Simulation summary

Pb2PtI6 (space group P2_1/c, No. 14) by r2SCAN+rVV10 → E_form -0.48 eV/atom
OsIr (space group P-6m2, No. 187), spin polarisation off by DFT (r2SCAN) → shear modulus G 209 GPa, modulus of elasticity in tension 536 GPa
MnRhAs (space group P-62m, No. 189) by DFT (r2SCAN) → site magnetic moment (max.) 3.94 Bohr magnetons, μ_0M_s 0.00 T, absolute spin polarisation at the Fermi level 0.0 %, energy advantage of parallel spin alignment over the best alternative arrangement -15 meV per magnetic atom [measured: ordered moment = 3.55 μB (for Mn, roughly, at 6 K, by neutron diffraction)]
Ni2MnNbO6 (space group P1, No. 1) by DFT (r2SCAN) → site magnetic moment (max.) 3.15 Bohr magnetons, μ_0M_s 0.00 T, energy advantage of parallel spin alignment over the best alternative arrangement -74 meV per magnetic atom
TlCuTiSe3 (space group Cmcm, No. 63) by hybrid DFT (HSE06) → mass per unit volume 6.75 g cm⁻³
CaRh2P2 (space group I4/mmm, No. 139) by DFT (r2SCAN) → magnetic moment 0.00 μ_B/atom
ZrCl2 (space group P3m1, No. 156) by r2SCAN+rVV10 → magnetic moment 0.00 μ_B/atom
Bi2O2Se (space group I4/mmm, No. 139) by hybrid DFT (HSE06) → computed band-gap energy 1.15 eV
FrCs4AgBi2 (space group R-3m, No. 166) by r2SCAN+rVV10 → mass per unit volume 5.64 g cm⁻³, formation energy with respect to competing phases -2 meV atom⁻¹
Hf2TiO6 (space group P2_1/c, No. 14) by DD-r2SCANH with spin-orbit coupling → computed band-gap energy 5.23 eV
NaCuNb2S4 (space group P3m1, No. 156) by DFT (r2SCAN) → E_form -1.20 eV/atom
Tl4CaBr6 (space group P4/mnc, No. 128) by r2SCAN+rVV10 → mass per unit volume 6.35 g cm⁻³, formation energy with respect to competing phases 11 meV atom⁻¹, E_coh 3.19 eV/atom
Na2CuFeO4 (space group P2_1/m, No. 11) by r2SCAN+U → site magnetic moment (max.) 4.00 Bohr magnetons, μ_0M_s 0.00 T, energy advantage of parallel spin alignment over the best alternative arrangement -5 meV per magnetic atom
Al4CO4 (space group Cmc2_1, No. 36) by DFT (r2SCAN) → incompressibility 148 GPa
CsOsO4 (space group I4_1/a, No. 88) by DFT (r2SCAN) → mass per unit volume 4.96 g cm⁻³, formation energy with respect to competing phases -27 meV atom⁻¹, E_coh 4.76 eV/atom
Y2CH2 (space group P-3m1, No. 164) by DFT (PBE) → mass per unit volume 4.56 g cm⁻³, formation energy with respect to competing phases 13 meV atom⁻¹, E_coh 4.70 eV/atom, DOS at the Fermi level 0.08 per eV per atom